## ScSiO in R-3m
MACE-MPA-0 (machine-learned potential) results
elastic modulus C44: 57.82 GPa
isotropic Poisson ratio (VRH): 0.228
polycrystalline P-wave velocity: 6.268 km/s
speed of sound (shear waves, polycrystal): 3.720 km/s
Debye characteristic temperature from elastic data: 498.8 K

## LaNiO2 in P4/mmm, at 5 GPa
r2SCAN results
unit cell dimension a: 3.913 Å
c lattice constant: 3.330 Å
density: 7.476 g/cm^3
nearest-neighbor distance averaged over all atoms: 2.110 Å
d_min(La–first shell): 2.569 Å
first-shell La bond distance (max.): 2.569 Å
expt.: LaNiO2 (infinite-layer tetragonal, P4/mmm) at ambient pressure: a = 3.958, c = 3.363 Å (300 K, powder XRD)

## LuCoGe₃ in I4mm
HSE06 results
remark: without LO-TO splitting
highest-frequency Γ mode without LO–TO splitting: 324 cm-1

## Nb₂RuCo₃ in R-3m, +3% biaxial strain in the (0001) plane
PBEsol results
V/N: 13.5 Å3/atom

## Ir₂SbAsS₂ in P2₁, +6.75% shear strain between [100] and [010]
PET-OMAD-S (machine-learned potential) results
strain energy: 19.66 meV atom⁻¹
shear component of the stress tensor: 5.486 GPa

## HfZrFe₄ in P-3m1, on the lattice of HfTiFe4
r2SCAN results
remark: doubtful: two programs disagree under PBEsol
magnetic moment: 1.18 Bohr magnetons per atom

## SrB2PbO6 in R-3, +3% biaxial strain in the (0001) plane, other dimensions held
HSE06 results
nearest-neighbor distance averaged over all atoms: 1.591 Å
d_min(O–first shell): 1.386 Å
first-shell O bond distance (max.): 1.386 Å

## Ba₂Ag₄InPb₃ in P-4m2
r2SCAN+rVV10+SOC results
formation enthalpy: -0.34 eV per atom

## Fe₅CoNi in Cm, -1.5% biaxial strain in the (100) plane
r2SCAN results
magnetic moment: 2.37 Bohr magnetons per atom

## Ga8Si3GeO4 in C2, +1.5% biaxial strain in the (100) plane
r2SCAN results
first-shell Ga bond distance (max.): 2.099 Å
ε_⊥ (normal to the (100) plane): -1.046 %

## SiSSe in P2₁/c, -2% uniaxial strain along [001]
PET-OMAD-S+D3(BJ) (machine-learned potential) results
strain energy: 1.892 meV atom⁻¹
uniaxial stress (tension positive): -1.287 GPa

## Pu₂Au₂In in P4/mbm
PET-OMat-S (machine-learned potential) results
remark: not the ground state
Hill-averaged shear modulus G_H: 21.74 GPa
Young's modulus (Voigt–Reuss–Hill average): 58.95 GPa
elastic modulus C11: 86.93 GPa
elastic modulus C12: 54.62 GPa
elastic modulus C13: 62.41 GPa
elastic modulus C33: 79.92 GPa

## Ga₄AlInN₆ in Cmmm
r2SCAN results
calculated smallest direct gap: 1.947 eV

## NaZnPbSb in F-43m
r2SCAN results
V/N: 27.1 Å3/atom

## SrCaPt₂O₆ in C2/m
HSE06 results
V/N: 11.8 Å3/atom

## NpB₂Ge in R-3m
PBEsol results
formation enthalpy: 0.44 eV per atom

## Ag2InBiI6 in R3
HSE06 results
V/N: 42.6 Å3/atom

## Ni5Si2 in C2/c
PBEsol results
remark: doubtful: it relaxed to a cell whose proportions differ from the given one's by over 8%
Debye characteristic temperature from elastic data: 405.5 K

## La₅As₄Sb in R-3m
SevenNet-l3i5 (machine-learned potential) results
Hill-averaged shear modulus G_H: 29.96 GPa
Young's modulus (Voigt–Reuss–Hill average): 77.41 GPa
elastic modulus C11: 98.09 GPa
elastic modulus C12: 36.97 GPa
elastic modulus C13: 49.48 GPa
elastic modulus C33: 90.38 GPa

## MoWO₆ in P4mm
vdW-DF results
formation enthalpy: -2.21 eV per atom

## NiPd5 in C2/m
MACE-MPA-0 (machine-learned potential) results
formation enthalpy: 0.03 eV per atom

## CsK₃S₂ in P-4m2, on the lattice of CsRb3S2
PBEsol results
K_0: 12 GPa

## Ta₂Si (ditantalum silicide) in I4/mcm
vdW-DF3-opt1 results
V/N: 16.0 Å3/atom

## In₂Al₃As₄Sb in Imm2
PBEsol results
frequency of the lowest Γ-point optical mode (negative values denote imaginary frequencies): 38.02 cm-1